DFT results

Sr₂MnReO₆ (strontium manganese rhenium oxide) (Fm3̄m) was studied in PBEsol (remark: doubtful), where its cell volume per atom equals 11.8 Å3/atom.
Within SevenNet-l3i5 (machine-learned potential), SnGeS3Se (P1) (+1.5% biaxial strain in the (001) plane) is found to have a cell volume per atom of 29.8 Å3/atom.
Within PBEsol, CuGaO₂ (copper gallium oxide) (R3m) is found to have a cell volume per atom of 11.8 Å3/atom. Experiment gives CuGaO2 (R-3m) a volume of 11.32 Å³/atom (diffraction).
Within PBEsol, ZnHg₂Se₂Te (Immm) is found to have a cell volume per atom of 22.8 Å3/atom.
intermetallic NiCdCuAl (F4̄3m) was studied in PBE, where its cell volume per atom equals 14.4 Å3/atom.
Within rev-vdW-DF2, MoWSe₂Te₂ (P3m1) is found to have a cell volume per atom of 22.8 Å3/atom.
Within PET-OMat-S (machine-learned potential), InGa₂AsSb₂ (Imm2) is found to have a cell volume per atom of 29.8 Å3/atom.
Within PW91, Cs₂Ge₂Cl₃Br₃ (P4̄m2) is found to have a cell volume per atom of 33.6 Å3/atom.
Within PBE+D3(BJ), PtSnS₂Se₂ (P3m1) is found to have a cell volume per atom of 21.4 Å3/atom.
ZnCdO2 (P4/mmm) was studied in LDA, where its cell volume per atom equals 11.2 Å3/atom.
K3NbO8 (I-42m) (+3.6% biaxial strain in the (100) plane) was studied in r2SCAN, where its cell volume per atom equals 15.8 Å3/atom.
V₂Ti₂Si₃Ge (Pmm2) (uniaxial [001] strain of +1.5%) was studied in PBE, where its cell volume per atom equals 14.4 Å3/atom.
Within LDA, ordered SnS₀.₅Te₀.₅ (P4/mmm) is found to have a cell volume per atom of 27.1 Å3/atom.
Within SevenNet-l3i5 (machine-learned potential), Ba₂SrNb₃O₉ (barium strontium niobium oxide) (P4/mmm) is found to have a cell volume per atom of 14.1 Å3/atom.
ordered W₀.₄Mo₀.₆ (C2/m) (uniaxial [100] strain of -1.5%) was studied in PBEsol, where its cell volume per atom equals 15.4 Å3/atom.
Within r2SCAN, ordered Hf₁.₅Ti₁.₅C₂ (P3m1) (at p = 12 GPa) is found to have a cell volume per atom of 12.9 Å3/atom.
zinc-blende GaAs (uniaxial [001] strain of -3%) was studied in RPBE, where its cell volume per atom equals 24.2 Å3/atom. In the lab, unstrained GaAs (F-43m) shows a volume of 22.59 Å³/atom (diffraction).
Within PET-OMat-S (machine-learned potential), rhodochrosite (MnCO₃) (R3̄c) is found to have a cell volume per atom of 10.8 Å3/atom. Measurements on MnCO3 (R-3c) find a volume of 10.28 Å³/atom (diffraction).
Within LDA, ZnSnN₂ (zinc tin nitride) (Cm) is found to have a cell volume per atom of 13.2 Å3/atom.
Within MACE-MPA-0 (machine-learned potential), ZnGeN2 (R-3m) is found to have a cell volume per atom of 10.1 Å3/atom. Measurements on ZnGeN2 (Pna21) find a volume of 11.40 Å³/atom (diffraction).
Sr₂TiNbO₆ (strontium titanium niobium oxide) (P4/mmm) was studied in PBE, where its cell volume per atom equals 12.8 Å3/atom.
Within PBE, Os (P6₃/mmc) ((112̄0)-plane biaxial strain: +3%) is found to have a cell volume per atom of 14.9 Å3/atom. In experiments on unstrained Os (P63/mmc), the volume is 13.98 Å³/atom (diffraction).
Within PBEsol, LaY2TiO6 (P3m1) is found to have a cell volume per atom of 12.9 Å3/atom.
MgCdZn₂S₄ (magnesium cadmium zinc sulfide) (P3m1) (uniaxial [0001] strain of -2%) was studied in PBE, where its cell volume per atom equals 22.1 Å3/atom.
MnFeNi2 (Imm2) (+1.5% biaxial strain in the (001) plane) was studied in PBEsol, where its cell volume per atom equals 10.8 Å3/atom.
Within rev-vdW-DF2, Ge₂SbAsTe₅ (P3m1) ((0001)-plane biaxial strain: +1.5%) is found to have a cell volume per atom of 29.3 Å3/atom.
AuInHf2O6 (P4/mmm) was studied in SCAN, where its cell volume per atom equals 12.9 Å3/atom.
Within PBEsol, TaW2 (Fmmm) (-2.4% uniaxial strain along [001]) is found to have a cell volume per atom of 16.1 Å3/atom.
Within PET-MAD-S 1.6 (machine-learned potential), HfSiC2 (Cm) is found to have a cell volume per atom of 13.1 Å3/atom.
Within PBE, Ta₅NbC₆ (tantalum niobium carbide) (P6̄) is found to have a cell volume per atom of 12.2 Å3/atom.
Within PBE, Ru₂Ge₃ (ruthenium germanide) (P3̄m1) is found to have a cell volume per atom of 16.1 Å3/atom. Experiment gives Ru2Ge3 (Pbcn) a volume of 15.11 Å³/atom (diffraction).
Within PBE, L10 FePt (P4/mmm) is found to have a cell volume per atom of 14.0 Å3/atom. Experiment gives FePt (P4/mmm) a volume of 13.70 Å³/atom (diffraction).